Computed values

When pyrite-type platinum diarsenide is calculated with DFT (LDA), the V/N is 17.5 Å^3/atom. Experimentally, it has a volume of 17.70 Å³/atom (diffraction). We ran MACE-MPA-0 (machine-learned potential) on Co₅Pd₃ (P6̄m2, No. 187) and found that its V/N is 12.8 Å^3/atom.